Simulation summary

When tetragonal CuNiCo (space group I4mm) is calculated with LDA, the cell volume per atom is 10.3 A^3/atom.
We ran r²SCAN+D3(BJ) on tetragonal CaFCl (space group P4/nmm) and found that its cell volume per atom is 16.8 A^3/atom. Experiment gives it a volume of 17.23 Å³/atom (diffraction).
We ran PBEsol on rhombohedral ordered In0.75Al0.25N (space group R3m) (constrained to the In3GaN4 lattice) and found that its elastic stiffness constant C44 is 51.18 GPa, its Voigt-Reuss-Hill Poisson ratio ν_VRH is 0.306, its vL (polycrystal) is 5.933 km/s, its shear sound speed (polycrystalline) is 3.135 km/s and its θD^el is 428.3 K.
When rock-salt zirconium nitride (space group Fm-3m) ((001) in-plane biaxial strain of +2%) is calculated with PBEsol, the wavenumber of the lowest-lying optical phonon at the Brillouin zone centre (negative if imaginary) is 445.8 cm⁻¹.
When trigonal HgAs2O6 (space group P-31m) is calculated with HSE06@PBE, the theoretical Eg (direct) is 3.257 eV.
We ran GFN1-xTB (tight binding) on graphite (carbon) (space group P6_3/mmc) ((0001) in-plane biaxial strain of +3%) and found that its cell volume per atom is 9.0 A^3/atom. When unstrained C (P63/mmc) is measured, the volume is 8.82 Å³/atom (diffraction).
When orthorhombic VNbTi2O8 (space group Immm) is calculated with SCAN (remark: doubtful: it includes the strain energy of another functional's geometry), the E_form is -3.08 eV atom⁻¹.
When trigonal Tl9ScLu2 (space group P-3m1) is calculated with PBE, the E_form is -0.10 eV atom⁻¹.
When tetragonal SrNa2GeS4 (space group I-42m) (uniaxial strain ε = -1.5% along [001]) is calculated with r²SCAN+D3(BJ), the theoretical electronic band gap is 2.96 eV. Experiment gives unstrained SrNa2GeS4 (trigonal) a band gap of 3.8 eV.
When α-CsCl (space group Pm-3m) (-0.5% biaxial strain in the (111) plane) is calculated with GW (G0W0@PBE), the theoretical electronic band gap is 7.81 eV. Experimentally, unstrained CsCl (Pm-3m) has a band gap of 8.3 eV.
We ran PBEsol on orthorhombic SnHf3O8 (space group Pmm2) and found that its theoretical electronic band gap is 2.47 eV.
We ran r²SCAN on cadmium telluride and found that its orientationally averaged effective hole mass (harmonic average) is 0.206 m₀. In the lab, CdTe (F-43m) shows a hole mass of 0.63 m_e (zincblende, 300 K).
When hexagonal ordered W0.5Mo0.5Te2 (space group P-6m2) ((0001) in-plane biaxial strain of -2.25%) is calculated with LDA, the conduction-band effective mass is 0.40 m₀.
We ran LDA on 10H-zinc sulphide ((10-10) in-plane biaxial strain of +3%) and found that its orientationally averaged effective hole mass (harmonic average) is 0.340 m₀. As measured, unstrained ZnS (phase not stated) has a hole mass of 0.59 m_e.
When hexagonal Zn3Se2Te (space group P6_3mc) is calculated with PBE, the conduction-band effective mass is 0.09 m₀.
When monoclinic GeCSi10 (space group Cm) (shear strain of +1.12% between the [010] and [001] directions) is calculated with r²SCANh, the theoretical electronic band gap is 0.60 eV.
When trigonal In2AgNiPd (space group P3m1) ((0001) in-plane biaxial strain of +1.5%) is calculated with PBEsol, the lattice parameter along the a axis is 4.418 Å, the cell length c is 5.346 Å, the theoretical density is 9.235 g/cm^3, the ⟨dNN⟩ is 2.625 Å, the shortest center-to-vertex distance in the Pd coordination polyhedron is 2.657 Å and the longest Pd bond length in the first coordination shell is 2.919 Å.
When InBi (space group Pmmn) is calculated with PBE+D4, the θD^el is 154.2 K. In the lab, InBi (B10 tetragonal, P4/nmm) shows a Debye temperature of 140 K (calorimetric, low-temperature limit).
We ran PBE on tetragonal tungsten mononitride (space group I4/mmm) ((001) in-plane biaxial strain of -1.2%) and found that its lattice parameter along the a axis is 2.800 Å, its cell length c is 12.46 Å, its theoretical density is 13.46 g/cm^3, its ⟨dNN⟩ is 2.075 Å, its shortest center-to-vertex distance in the W coordination polyhedron is 2.075 Å and its longest W bond length in the first coordination shell is 2.075 Å. Measurements on unstrained WN (hexagonal, P-6m2) find a density of 15940 kg/m³.
We ran r²SCAN on BiPd (space group Cmc21) and found that its lattice parameter along the a axis is 8.817 Å, its length of lattice vector b is 7.313 Å, its cell length c is 10.68 Å, its theoretical density is 12.16 g/cm^3, its ⟨dNN⟩ is 2.875 Å and its minimum pair distance r_min around Pd sites is 2.866 Å. In the lab, it shows a = 8.707, b = 7.203, c = 10.662 Å (diffraction, on the paper's own axes). In the lab, BiPd (sobolevskite, P63/mmc) shows a density of 11.88 g/cm³ (X-ray density).
When MgAgCoF6 (space group P-31c) is calculated with r²SCAN, the largest on-site spin moment is 3.180 Bohr magnetons.
We ran rSCAN on orthorhombic SnGeSi2O8 (space group Imm2) (uniaxial strain ε = +0.5% along [010]) and found that its theoretical Eg (direct) is 3.413 eV.
When orthorhombic CrMgPBr (space group Pmm2) is calculated with PBEsol, the longest Mg bond length in the first coordination shell is 2.689 Å.
When monoclinic GaAgSeTe (space group Cc) is calculated with MACE-MPA-0 (machine-learned potential), the E_form is -0.39 eV atom⁻¹.